Computed values

Formula  Symmetry  System  Method  Remark  Result  lab value
tetragonal MnNi3  I4/mmm, no. 139  -  DFT-r2SCAN  -  formation energy -0.18 eV per atom  -
tetragonal YTi2N3  I4/mmm, no. 139  constrained to the YZr2N3 lattice  PBEsol+DMFT  -  largest lasting moment of a d shell in the paramagnet 0.142 μB; largest instantaneous moment of a d shell 1.428 μB; mass enhancement of the quasiparticles 1.276  -
cubic Mn3Ga  Fm-3m, no. 225  under 3 GPa  DFT-r2SCAN  doubtful: the cell isn't fully relaxed  magnetic moment 0.50 μB per atom  Mn3Ga (cubic D0_3, Fm-3m): saturation moment per atom = 0.133 μB (film, 300 K, on V-buffered MgO, possible atomic disorder)
trigonal Fe2Sn  P-3m1, no. 164  -  DFT-PBEsol  -  volume 13.7 Å³ per atom  Fe2Sn (P63/mmc): volume = 13.45 Å³/atom (diffraction)
Ru6CoNi3  P4mm  -2.4% biaxial strain in the (001) plane  DFT-PBEsol  -  volume 11.9 Å³ per atom  -
trigonal ordered MoReS1.5Te2.5  P3m1, no. 156  under 1 GPa  rVV10  -  theoretical band gap 0.00 eV  -
tetragonal Y2CoNi4Si3  P-4m2, no. 115  uniaxial strain ∥ [100]: +1%  SOGGA  -  magnetic moment 0.21 μB per atom  -
orthorhombic YScO3  Pnma, no. 62  -  DFT-PBEsol  -  volume 12.1 Å³ per atom  -
cubic Ta7Ir  Im-3m, no. 229  -  MS-B86bl  -  volume 17.1 Å³ per atom  -
rhombohedral KZrS2  R-3m, no. 166  -  DFT (LDA)  -  density of states within about 0.2 eV of the Fermi level 0.409 states/eV per atom; mean Fermi velocity 5.114 10⁵ m/s; shear modulus (Hill average) 42.26 GPa; Young's modulus (Hill average) 105.1 GPa; elastic constant C11 130.2 GPa; elastic constant C12 33.72 GPa  -
orthorhombic Sc4SnSe3  Cmmm, no. 65  -  DFT-HSE06  -  bulk modulus 80 GPa  -
trigonal Cd5ZnSe5Te  P3, no. 143  -  Stillinger-Weber (force field)  -  bulk modulus 54 GPa  -
rhombohedral HgAlSbS  R3m, no. 160  -  DFT-HSE06  -  theoretical smallest direct gap 0.427 eV  -
wurtzite GaP  P63mc, no. 186  -  SCAN  -  volume 20.5 Å³ per atom  GaP (F-43m): volume = 20.24 Å³/atom (diffraction)
rhombohedral Ga  R-3m, no. 166  -  DFT-r2SCAN  -  density of states within about 0.2 eV of the Fermi level 0.399 states/eV per atom; elastic constant C11 56.83 GPa; elastic constant C12 60.59 GPa; elastic constant C13 55.20 GPa; elastic constant C33 67.46 GPa; elastic constant C44 -13.41 GPa  -
orthorhombic ordered Cd0.6Hg0.4S  Imm2, no. 44  (001)-plane biaxial strain: +1.5%  Stillinger-Weber (force field)  -  volume 25.4 Å³ per atom  -
trigonal In2AgAu3Sn3  P3m1, no. 156  -  DFT-r2SCAN  -  density 10.04 g/cm³; mean distance to the nearest neighbour 2.806 Å; lattice constant a 4.667 Å; lattice constant c 11.26 Å; mean distance from the Ag site to its 10 nearest neighbours 3.066 Å  -
monoclinic BiSb3Te6  C2/c, no. 15  -  DFT-r2SCAN  doubtful: it includes the strain energy of another functional's geometry  formation energy 0.02 eV per atom  -
orthorhombic Ag2Se3  Immm, no. 71  constrained to the Ag2Te3 lattice  rev-vdW-DF2  -  density of states within about 0.2 eV of the Fermi level 0.663 states/eV per atom  -
tetragonal LaPd6Pb  P4/mmm, no. 123  -  MACE-MPA-0 (machine-learned potential)  -  bulk modulus 118 GPa  -
orthorhombic Lu2InSi2  Immm, no. 71  -  DFT-HSE06  -  theoretical band gap 0.00 eV  -
SrNiPdInSi  Pma2  -  MACE-MPA-0 (machine-learned potential)  -  formation energy -0.57 eV per atom  -
orthorhombic Al2STe2  Imm2, no. 44  -  mBEEF  -  volume 30.5 Å³ per atom  -
TaGa2O4  Imma  -  DFT-r2SCAN  -  volume 14.0 Å³ per atom  -
Sr2Zn4Ga3Sn  P-4m2  -  PET-MAD-S 1.6 (machine-learned potential)  -  formation energy -0.42 eV per atom  -
D022 NbPd3  -  -  DFT-r2SCAN  -  lattice constant a 3.905 Å; lattice constant c 8.028 Å; density 11.18 g/cm³; mean distance to the nearest neighbour 2.761 Å; shortest distance from Pd to its first shell of neighbours 2.761 Å; longest distance from Pd to its first shell of neighbours 2.800 Å  a = 3.895, c = 7.913 Å (D022)
ThCr2Si2-type BaRh2As2  I4/mmm  -1% uniaxial strain along [001]  DFT-PBEsol  -  volume 20.6 Å³ per atom  -
orthorhombic Hf7NbC2N2  Pmm2, no. 25  -  DFT-HSE06  doubtful: it includes the strain energy of another functional's geometry  formation energy -1.03 eV per atom  -
rhombohedral ordered Al0.75Ga0.25GeSe  R-3m, no. 166  -  PET-OMat-S (machine-learned potential)  doubtful: it includes the strain energy of another functional's geometry  formation energy -0.47 eV per atom  -
tetragonal ZrIr2Pt  P4/mmm, no. 123  -  DFT-r2SCAN  -  lattice constant a 4.003 Å; lattice constant c 3.921 Å; density 17.72 g/cm³; mean distance to the nearest neighbour 2.802 Å  -
tetragonal CuFeSb  P4/nmm, no. 129  -  PET-OMat-S (machine-learned potential)  -  lowest optical phonon at the zone centre (negative if imaginary) 84.17 cm⁻¹  -
tetragonal AuInGeSe4  I-4, no. 82  -  PET-OMat-S (machine-learned potential)  -  volume 27.2 Å³ per atom  -